compound; space group; system; method; remark; electron affinity [eV]; experiment
cesium hexachlorogermanate(111) surface; Fm-3m; film 11.8 angstroms in thickness; PW91; -; 4.23; -
InGaN2; Cm; (010) surface, 8.4 Å film; PBE0@PBE; -; 4.16; -
cotunnite-type strontium hydride(001) surface; Pnma; film 18.0 angstroms in thickness; r²SCAN; -; 1.01; -
SnGe5(010) surface; Imm2; H-terminated 6.2 Å slab; GGA-PBEsol; -; 3.76; -
BiSbSe2Te; P2/m; two-dimensional (2D) nanosheet, 1L; LDA; -; 4.84; -
WMoS4; -; sheet; HSE06; -; 3.96; -
Mg3F2Br4; I4/mmm; (100) surface, 11.8 Å film; GGA-PBE; -; 3.84; -
zinc blende gallium nitride(110) surface; F-43m; film 11.0 angstroms in thickness; LDA; -; 4.38; GaN (P63mc): electron affinity = 4.1 eV (n-type)
tungsten disulfide; P63/mmc; two-dimensional (2D) nanosheet, 3-layer slab; LDA; -; 4.24; WS2 (R3m): electron affinity = 3.62 eV (film, 1 layer, inverse photoemission with UPS)
LiSbO2; P4mm; sheet, 4 layers; r2SCAN+rVV10; doubtful; 3.27; -
bismuth antimonide(11-20) surface; R3m; film 6.7 angstroms in thickness; HSE06@PBE; -; 4.19; -
GeSiO4(110) surface; C2221; film 10.2 angstroms in thickness; HSE06@PBE; -; 3.91; -
In2Ga2AlP5(11-20) surface; R3m; film 4.0 angstroms in thickness; GGA-PBEsol; -; 3.76; -
InGa2As3(100) surface; Imm2; film 8.1 angstroms in thickness; PBE0@PBE; -; 3.31; -
In3Al2P3As2(11-20) surface; R3m; film 6.1 angstroms in thickness; GGA-PBEsol; -; 4.79; -
Li2TaNbO6(11-20) surface; R-3; film 10.3 angstroms in thickness; GGA-PBEsol; -; 3.93; -